Calculated properties

We ran BLYP on monoclinic Sr2Pb2Mg2P2BiSb (space group No. 8) (on the lattice of Sr2Ca2Mg2P2BiSb) and found that its hole eff. mass (directional harmonic avg.) is 0.406 m_e.
We ran DFT-HSE06 on AuAlGeSe4 (space group I-4) (on the lattice of AuAlSiSe4) and found that its calculated energy band gap is 1.93 eV.
We ran DFT-PBEsol on hexagonal Zr4ZnC2Bi (space group No. 187) (+2% biaxial strain in the (10-10) plane, other dimensions held) and found that its density of states N(E) averaged over approximately EF ± 0.2 eV is 0.599 states/eV per atom, its energy difference ΔE with respect to the unstrained lattice is 10.24 meV per atom and its mean in-plane stress (negative in compression) is 4.957 GPa.
When rhombohedral YIn3B4O12 (space group No. 155) (at 16 GPa) is calculated with LAK, the calculated minimum direct energy gap is 5.300 eV.
We ran DFT-PBEsol on trigonal Hg3Zn3S4Se2 (space group No. 156) (-0.75% uniaxial strain along [11-20]) and found that its mean atomic volume is 23.2 Å³/atom.
We ran PET-OMat-S (machine-learned potential) on tetragonal ordered In0.5Ga0.5Se (space group No. 84) and found that its lowest optical phonon frequency at Γ (imaginary shown as negative) is -35.65 cm⁻¹.
We ran DFT-PBEsol on cubic Rb3RhH6 (space group No. 225) (at 6 GPa) and found that its mean atomic volume is 13.6 Å³/atom.
When triclinic C10H16N2O8Pd (space group No. 1) (at 1 GPa) is calculated with rVV10, the calculated energy band gap is 2.54 eV.
When rhombohedral Al7As4Sb3 (space group No. 146) (+2.4% uniaxial strain along [0001]) is calculated with DFT-HSE06, the calculated energy band gap is 1.79 eV. Experiment gives Al7As4Sb3 (alloy, F-43m) a band gap of 1.64 eV (film, photocurrent spectrum).
We ran HLE17 on cubic perovskite KYbF3 (space group No. 221) (remark: doubtful) and found that its hole eff. mass (directional harmonic avg.) is 4.410 m_e.
When V3Cr5 (space group Cmmm) is calculated with optB88-vdW, the density of states N(E) averaged over approximately EF ± 0.2 eV is 0.574 states/eV per atom.
We ran DFT-PBEsol on monoclinic Ta6CuC3S6 (space group No. 12) and found that its mean atomic volume is 14.9 Å³/atom.
We ran DFT-r2SCAN on monoclinic InGa3N3Sb (space group No. 8) (+1.2% biaxial strain in the (001) plane) and found that its mean in-plane stress (negative in compression) is 0.940 GPa.
We ran PBEsol+D3(BJ) on monoclinic benzene (C6H6) (space group P21/c) (-3% biaxial strain in the (001) plane) and found that its me* is 1.65 m_e.
We ran mBEEF on rhombohedral InSbF6 (space group No. 148) (on the lattice of InAsF6) (remark: doubtful) and found that its hole eff. mass (directional harmonic avg.) is 4.328 m_e.
When rhombohedral PtNiPb2O6 (space group No. 146) is calculated with PET-OMat-S (machine-learned potential), the mean atomic volume is 13.0 Å³/atom.
We ran vdW-DF-cx on tetragonal Ir2Co3 (space group No. 139) (remark: doubtful: it includes the strain energy of another functional's geometry) and found that its ΔEf is 0.06 eV/atom.
We ran DFT-HSE06 on In2Cu3 (space group R-3m) and found that its calculated energy band gap is 0.00 eV.
When rhombohedral Pb4MgS2Se3 (space group No. 166) is calculated with PBE0, the calculated energy band gap is 1.38 eV.
We ran DFT-HSE06 on orthorhombic HfTi2Ga4 (space group No. 71) (at 16 GPa) and found that its density of states N(E) averaged over approximately EF ± 0.2 eV is 0.311 states/eV per atom.
When orthorhombic LiVNO (space group No. 59) is calculated with DFT-PBEsol, the Debye temperature from elastic wave velocities is 888.0 K.
When monoclinic Ag2ZnSnSTe3 (space group No. 8) (-2% biaxial strain in the (001) plane) is calculated with WC, the calculated energy band gap is 0.00 eV.
When triclinic In3Al3P2Sb3As (space group No. 1) (on the lattice of In3Ga3P2Sb3As) is calculated with DFT-HSE06, the calculated minimum direct energy gap is 1.104 eV.
We ran DFT (LDA) on orthorhombic TaNiTe5 (space group No. 63) (remark: doubtful) and found that its density of states N(E) averaged over approximately EF ± 0.4 eV is 0.340 states/eV per atom.